DFT results

formula  space group  method  result  measured
potassium strontium vanadate  P212121, no. 19  r²SCAN  m*_h,∥c 2.0 m_e; effective mass of holes in the a direction 2.4 m_e; hole effective mass along the b axis 13 m_e  -
Y2RuAg  P4/mmm  r²SCAN  main component V_zz of the EFG tensor at Ag 1.81 ×10²¹ V/m²; (V_xx − V_yy)/V_zz at the Ag site 0.00  -
potassium neptunium fluoride (KNpF8)  P4/nmm, no. 129  r²SCAN  electron effective mass m_e* along the c direction 20 m_e  -
BaCo2(P2O7)2  P-1  r2SCAN+U  energy above the ground-state hull 13 meV/atom; density ρ 3.59 g/cm3  -
ScFe2Ga intermetallic  Pmma, no. 51  r2SCAN + spin-orbit coupling  spin part of the magnetisation 0.80 T  -
C6O3N6  P63/m, no. 176  r2SCAN+rVV10 shifted to the HSE06 gap  RI at 589 nm (polarization ⊥ c) 2.28; RI at 589 nm (along c) 1.44  -
ScFe6Ga6 intermetallic  Immm, no. 71  r²SCAN  atomic volume 13.8 Å³/atom  volume 13.99 Å³/atom (diffraction)
barium silver gallium sulfide (BaAg2GaS4)  I222, no. 23  r²SCAN  silver 4d density of states at the Fermi energy per eV per silver atom 0.40; barium 5d density of states at the Fermi energy per eV per barium atom 0.060; gallium 4s density of states at the Fermi energy per eV per gallium atom 0.004; gallium 4p density of states at the Fermi energy per eV per gallium atom 0.041; sulfur 3p density of states at the Fermi energy per eV per sulfur atom 0.57  -